* GeBi2Se2Te2 (R-3m, No. 166): DFT (PBEsol) volume 27 Å³ per atom
* Ni3PdPt4Pb4 (I4mm, No. 107), (100) in-plane biaxial strain of +1.5%: r2SCAN meta-GGA density of states within about 0.4 eV of the Fermi level 0.748 states/eV per atom, energy relative to the unstrained cell 1.964 meV/atom, mean in-plane stress, positive in tension 1.077 GPa
* TiHf2NbO8 (Cm, No. 8), uniaxial strain ε = +2.4% along [001]: DFT-LDA (remark: doubtful: the average over energy may be far from the value at the Fermi level itself, and can even change the other way) density of states within about 0.4 eV of the Fermi level 0.552 states/eV per atom
* C3Cl3BrN2S3 (P21/m, No. 11): DFT-LDA calculated band gap 1.8 eV
* KNiO6I (P312, No. 149): mTASK median energy of the optical transitions 4.797 eV
* Ba2Si3O8 (P21, No. 4), (001) in-plane biaxial strain of -1.5%: HSEsol+SOC mean electron mass 0.45 electron masses
* Li4CdN2 (C2/m, No. 12), (0001)-plane biaxial strain: +2.4%, cell clamped out of plane: r2SCAN meta-GGA (remark: doubtful) extinction coefficient at 589 nm 0.226
* TaVAu4Ni2 (C222, No. 21): PET-OMat-S (machine-learned potential) energy of formation 0.0 eV per atom
* IrSn2 (Fm-3m, No. 225), (110) in-plane biaxial strain of -0.75%: DFT (PBEsol) volume 21 Å³ per atom [expt.: unstrained IrSn2 (Fm-3m): volume = 21.22 Å³/atom (diffraction)]
* Mg2GeO4 (Fd-3m), at 2.5 GPa: HSE06 hybrid DFT calculated band gap 5.4 eV [expt.: Mg2GeO4 (spinel, Fd-3m): optical gap = 5.1 eV (film, spectroscopic ellipsometry)]
* Hf2WCo3AlGe2 (Pm, No. 6): DFT (PBEsol) volume 14 Å³ per atom
* Sr3MgZr4O12 (P-42m, No. 111): HSE06 hybrid DFT calculated smallest direct gap 5.378 eV
* Sr2Cu2MgO2Se2 (I4/mmm), at 16 GPa: DD-r2SCANH calculated smallest direct gap 3.392 eV
* Ga5Al2As5Sb2 (R3m, No. 160), uniaxial strain ε = +3% along [0001]: PET-OMAD-S+D3(BJ) (machine-learned potential) volume 24 Å³ per atom
* TlPbI3 (Cmcm), +3.6% biaxial strain in the (001) plane: LAK hole mass (harmonic mean over directions) 0.828 m_e
* GaAl2P3 (P3m1): PET-OMat-S (machine-learned potential) shear modulus (Hill average) 48.22 GPa, Young's modulus (Hill average) 120.4 GPa, elastic constant C11 152.4 GPa, elastic constant C12 47.83 GPa, elastic constant C13 38.59 GPa, elastic constant C33 161.6 GPa
* RaAgSF (P4/nmm, No. 129), uniaxial strain ∥ [001]: +3%, transverse dimensions constant: TASK calculated smallest direct gap 2.409 eV
* NbNO2F6 (C2/m, No. 12), external pressure of 1 GPa: HSE06+BSE binding energy of the lowest direct exciton 3.053 eV, energy of the lowest bright exciton 4.309 eV, refractive index at 589 nm with excitons 1.664
* MgHg2ZnTe4 (Pmm2, No. 25), uniaxial strain ε = -2% along [001]: r2SCAN meta-GGA hole mass (harmonic mean over directions) 0.163 m_e, energy relative to the unstrained cell 1.047 meV/atom, uniaxial stress, positive in tension -0.500 GPa
* Na9NTe3 (Pm-3m, No. 221): r2SCAN meta-GGA calculated smallest direct gap 1.218 eV
* CsScTe2 (P63/mmc, No. 194), same cell size and shape as RbScTe2: DFT (PBEsol) mean distance to the nearest neighbour 3.083 Å, mean distance from the Cs site to its 6 nearest neighbours 3.596 Å
* Ru7Ir (P4/mmm, No. 123): HSE06 hybrid DFT net moment 1.0 μB per atom
* Mg2Zn3S5 (I-4m2, No. 119): r2SCAN meta-GGA energy of formation -1.2 eV per atom
* L12 UAl3: HSEsol (remark: not the ground state) volume 20 Å³ per atom [expt.: volume = 19.23 Å³/atom (diffraction)]